Compound  Symmetry  System  lab value  Functional  Result
monoclinic C5H4O3  P21/c  at 8 GPa  -  vdW-DF2  theoretical minimum direct band gap 3.106 eV
SrTiO3  I4/m  -  SrTiO3 (perovskite, Pm-3m): smallest direct gap = 3.75 eV (ellipsometry)  HSE  theoretical minimum direct band gap 4.522 eV
triclinic C11H12FIN4O3  P1  at 1 GPa  -  r²SCAN+D3(BJ)  theoretical minimum direct band gap 3.216 eV
monoclinic MgBe2S3  Cc  -  -  optB86b-vdW  theoretical minimum direct band gap 3.372 eV
WSnO4  P213  -  band gap = 2.6 eV (β, cubic)  HSE  theoretical minimum direct band gap 4.595 eV
triclinic Ag2SnSiTe4  P1  -  -  HSE  theoretical minimum direct band gap 0.737 eV
Hg3Zn5S6Se2  P3m1  -  -  r²SCANh  theoretical minimum direct band gap 0.757 eV
tetragonal CsCoC4O4  I-4  -  -  DFT-LDA  theoretical minimum direct band gap 3.829 eV
orthorhombic TiSiC2  Pmc21  -  -  r²SCAN50  theoretical minimum direct band gap 4.008 eV
tetragonal Cs2SnCl5Br  I4mm  on the lattice of Cs2GeCl5Br  -  DD-RSH-CAM  theoretical minimum direct band gap 5.107 eV
trigonal Ca3Sc3Sn2TaO14  P321  at 3 GPa  -  HSE  theoretical minimum direct band gap 4.757 eV; hole effective mass (harmonic mean over directions) 1.640 m_0
hexagonal neon  P63/mmc  -  Ne (Fm-3m): band gap = 21.48 eV  HSEsol  theoretical minimum direct band gap 14.82 eV